Computed values

W$_3$ReO$_{12}$ (Im$\bar{3}$m, cubic) / PET-OMAD-S (machine-learned potential) / volume 13.6 Å³ per atom
GaAl$_2$N$_3$ (Cm, monoclinic), Cm order with 39% unlike pairs / HSE06@PBE / computed smallest direct gap 4.614 eV [experimental value: GaAl2N3 (alloy, P63mc): band gap = 4.87 eV (film, optical transmittance and reflectance)]